Calculated properties

PrZnSbO (space group P4/nmm)
functional: r²SCAN+rVV10
ρ_calc: 6.86 g/cc
decomposition energy (negative if stable): -59 meV atom⁻¹

CsTaN2 (cesium tantalum nitride) (space group I-42d, No. 122)
functional: HSE06
calculated direct gap Eg^dir: 3.26 eV
measured: CsTaN2 (Fd-3m): band gap 2.2 eV (powder, diffuse reflectance)

Sr3W2N6 (strontium tungsten nitride) (space group I4/mmm, No. 139)
functional: r²SCAN+rVV10
volume: 15 Å3/atom

Sr7Mg16VO24 (space group P1)
functional: PBE0
ρ_calc: 4.11 g/cc
decomposition energy (negative if stable): 116 meV atom⁻¹

scheelite-type bismuth arsenate, (101) surface plane
functional: r2SCAN
E_surf: 0.6 J m-2

Sc2V3O8 (scandium vanadium oxide) (space group C2/m, No. 12)
functional: r2SCAN
ρ_calc: 4.14 g/cc
decomposition energy (negative if stable): 83 meV atom⁻¹
cohesive energy per atom: 6.49 eV atom⁻¹
N(EF): 0.28 per eV per atom

HgBe15Te8S8 (space group C2, No. 5)
functional: r²SCANh
calculated Eg: 3.0 eV

Cu16Hg7RuSi8Te24S8 (space group Cm, No. 8), (100) surface plane
functional: r²SCAN+rVV10
E_surf: 0.5 J m-2

strontium metaniobate (space group Fm-3m, No. 225)
functional: HSE06
calculated direct gap Eg^dir: 2.83 eV
calculated electronic band gap Eg with SOC included: 2.79 eV
measured: SrNb2O6 (P21/c): band gap 4.18 eV (powder, UV-vis diffuse reflectance absorption edge)

Nb2PtAl3 intermetallic (space group P63/mmc, No. 194), (10-10) surface plane
functional: r²SCAN+rVV10
vacuum work function: 4.1 eV

calcium dodecaboride (space group Fm-3m, No. 225)
functional: r²SCAN+rVV10
bulk elastic modulus: 207 GPa

Mo3Zn3N (space group Fd-3m)
functional: r2SCAN
net spin moment: 0.0 μ_B/atom